Calculations on Si substituting for B in Li2B2S5 (space group Cmcm) (1 in 8) with HSE06 yield a theoretical widest gap near the Fermi level of 1.835 eV, a theoretical gap between filled and empty levels of 1.835 eV, a net spin moment of the cell of 1 μB and a largest spin moment on one atom of 0.281 μB.
With HSEsol, we obtain for a substitutional As impurity at the Sc site ($\mathrm{As_{Sc}}$) in cubic Sc$_4$C$_3$ (space group I-43d) (1 in 16) a theoretical widest gap near the Fermi level of 1.205 eV and a theoretical gap between filled and empty levels of 1.205 eV.
With DD-r2SCANH, we obtain for a neutral Sr vacancy in SrZnC2N4 (space group P21/m) (32-atom cell) (remark: doubtful: the moment doesn't fit the electron count, so bands are partly filled on this k-mesh) a theoretical widest gap near the Fermi level of 3.712 eV, a theoretical gap between filled and empty levels of 0.000 eV, a net spin moment of the cell of 1.5 μB and a largest spin moment on one atom of 0.416 μB.
With DD-r2SCANH, we obtain for hexagonal CaPdO$_3$ (space group P6$_3$22) a theoretical widest gap near the Fermi level of 3.718 eV and a theoretical gap between filled and empty levels of 3.718 eV.
With B3LYP, we obtain for Rh substituting for Zr in ZrGeO4 (space group I41/a) (1 in 8) (remark: doubtful) a theoretical widest gap near the Fermi level of 1.968 eV.
With r2SCAN+SOC, we obtain for a 2D sheet of PtSSe a theoretical widest gap near the Fermi level of 1.638 eV and a theoretical gap between filled and empty levels of 1.638 eV.
With HSE06, we obtain for monoclinic CdInGaO$_4$ (space group Cm) a theoretical widest gap near the Fermi level of 2.021 eV and a theoretical gap between filled and empty levels of 2.021 eV.
With HSE06, we obtain for monoclinic CdZn$_2$Se$_3$ (space group Cc) a theoretical widest gap near the Fermi level of 1.974 eV and a theoretical gap between filled and empty levels of 1.974 eV.
When undoped La2MoO6 (I-42m) is measured, the band gap is 3.65 eV (powder, absorption edge from reflection spectrum). With PBEsol0, we obtain for a substitutional vanadium impurity at the Mo site in monoclinic La$_2$MoO$_6$ (space group P2$_1$/c) (1 in 4) a theoretical widest gap near the Fermi level of 2.519 eV, a theoretical gap between filled and empty levels of 1.696 eV, a net spin moment of the cell of 1 μB and a largest spin moment on one atom of 0.305 μB.
With r²SCAN, we obtain for a neutral Na vacancy ($\mathrm{V_{Na}}$) (site 1 of 2) in tetragonal Na$_2$MnSnSe$_4$ (space group I-4) (32-atom cell) a theoretical widest gap near the Fermi level of 1.386 eV and a theoretical gap between filled and empty levels of 0.000 eV.
With HSE06, we obtain for In3GaP2Sb2 (space group P1) a theoretical widest gap near the Fermi level of 0.243 eV and a theoretical gap between filled and empty levels of 0.243 eV.
With HSE06, we obtain for In substituting for Al (next to 2 As and 2 Sb) in GaAl4As4Sb (space group F222) (1 in 12) a theoretical widest gap near the Fermi level of 1.479 eV and a theoretical gap between filled and empty levels of 1.479 eV.
With r²SCAN, we obtain for a neutral P vacancy (site 4 of 5) in a sheet of AsP5 (30-atom cell) a theoretical widest gap near the Fermi level of 0.676 eV and a theoretical gap between filled and empty levels of 0.676 eV.
Calculations on a substitutional Si impurity at the As site ($\mathrm{Si_{As}}$) (site 3 of 6) in rhombohedral In$_2$Al$_5$As$_6$Sb (space group R3m) (4.17% Si) with HSE06 (remark: doubtful) yield a theoretical widest gap near the Fermi level of 0.647 eV.
With PBEsol+D3, we obtain for a substitutional Mg impurity at the Sb site ($\mathrm{Mg_{Sb}}$) (site 2 of 3) in a sheet of BiSb$_3$SeTe$_5$ (1 in 6) a theoretical widest gap near the Fermi level of 0.688 eV and a theoretical gap between filled and empty levels of 0.000 eV.
Calculations on orthorhombic RbKAuBi (space group Ama2) with HSE06 yield a theoretical widest gap near the Fermi level of 1.475 eV and a theoretical gap between filled and empty levels of 1.475 eV.
Calculations on substitutional Ga on the Tc site in TcSrO3 (space group C2/m, No. 12) (substituted fraction x = 1/6) with HSE06 yield a theoretical widest gap near the Fermi level of 1.264 eV and a theoretical gap between filled and empty levels of 1.264 eV.
Calculations on a substitutional Cd impurity at the Nb site ($\mathrm{Cd_{Nb}}$) in hexagonal LiNbO$_2$ (space group P6$_3$/mmc) (1 in 8) with PBEsol (remark: doubtful) yield a theoretical widest gap near the Fermi level of 0.985 eV.
Calculations on HgZn5S4Te2 (space group R3) with LDA yield a theoretical widest gap near the Fermi level of 0.418 eV and a theoretical gap between filled and empty levels of 0.418 eV.
As measured, BeS (F-43m) has a band gap of 5.5 eV. Calculations on zinc blende BeS (space group F-43m) with PBE0 yield a theoretical widest gap near the Fermi level of 4.793 eV and a theoretical gap between filled and empty levels of 4.793 eV.
Calculations on a substitutional Cd impurity at the In site ($\mathrm{Cd_{In}}$) in cubic In$_6$Ga$_2$PtO$_8$ (space group Fm-3m) (1 in 12) with LC-ωPBE yield a theoretical widest gap near the Fermi level of 4.698 eV, a net spin moment of the cell of 1 μB and a largest spin moment on one atom of 0.083 μB.
In the lab, undoped Bi2Se3 (tetradymite type, R-3m) shows a band gap of 0.28 eV. Calculations on a substitutional Be impurity at the Bi site ($\mathrm{Be_{Bi}}$) in rhombohedral Bi$_2$Se$_3$ (1 in 14) with HSE06+D3(BJ) yield a theoretical widest gap near the Fermi level of 1.150 eV and a theoretical gap between filled and empty levels of 0.000 eV.
Calculations on tetragonal MgHgSe$_2$ (space group I-42d) with HSE06 yield a theoretical widest gap near the Fermi level of 1.702 eV and a theoretical gap between filled and empty levels of 1.702 eV.
As measured, undoped InS (Pnnm) has a band gap of 1.9 eV (single crystal, 300 K, optical measurements). With HSE06, we obtain for C substituting for S in InS (space group Pnnm) (6.25% C) a theoretical widest gap near the Fermi level of 1.491 eV and a theoretical gap between filled and empty levels of 1.020 eV.
Calculations on a neutral Zn vacancy ($\mathrm{V_{Zn}}$) in monoclinic Tl$_2$ZnI$_4$ (space group P2$_1$) (28-atom cell) with HSE06 yield a theoretical widest gap near the Fermi level of 2.174 eV and a theoretical gap between filled and empty levels of 1.395 eV.
Calculations on a substitutional Au impurity at the Ge site ($\mathrm{Au_{Ge}}$) in pyrite-type GeN$_2$ (space group Pa-3) (1 in 8) with CAM-B3LYP (remark: doubtful: the run may have ended in a false, metastable or unconverged electronic or spin state) yield a theoretical widest gap near the Fermi level of 2.092 eV, a theoretical gap between filled and empty levels of 0.000 eV, a net spin moment of the cell of 0.250 μB and a largest spin moment on one atom of 0.112 μB.
With LC-ωPBE, we obtain for the neutral O vacancy in RuLaBa2O6 (space group R-3, No. 148) (calculated in a cell of 30 atoms) (remark: not the ground state; doubtful) a theoretical widest gap near the Fermi level of 5.639 eV.
Calculations on trigonal KFeMo$_2$O$_8$ (space group P-3m1) with HSE12s yield a theoretical widest gap near the Fermi level of 4.208 eV, a theoretical gap between filled and empty levels of 4.208 eV and a largest spin moment on one atom of 4.321 μB.
With r²SCAN, we obtain for a substitutional Tl impurity at the Ga site ($\mathrm{Tl_{Ga}}$) (site 2 of 3) in tetragonal Ag$_3$Ga$_2$AlSe$_6$ (space group I-4) (1 in 4) a theoretical widest gap near the Fermi level of 0.753 eV and a theoretical gap between filled and empty levels of 0.753 eV.
With HSE06, we obtain for a substitutional O impurity at the N site ($\mathrm{O_{N}}$) (next to 2 Al, 3 In and 1 Sc) in monoclinic Sc$_2$In$_3$AlN$_6$ (space group P2/m) (1 in 12) a theoretical widest gap near the Fermi level of 1.363 eV and a theoretical gap between filled and empty levels of 0.000 eV.
With HISS, we obtain for monoclinic CaVF$_5$ (space group C2/c) a theoretical widest gap near the Fermi level of 5.047 eV, a theoretical gap between filled and empty levels of 5.047 eV and a largest spin moment on one atom of 1.640 μB.
Calculations on a substitutional As impurity at the S site ($\mathrm{As_{S}}$) in monoclinic SiSSe (space group C2/m) (25% As) with GW (G0W0@r2SCAN) yield a theoretical widest gap near the Fermi level of 1.999 eV and a theoretical gap between filled and empty levels of 1.999 eV.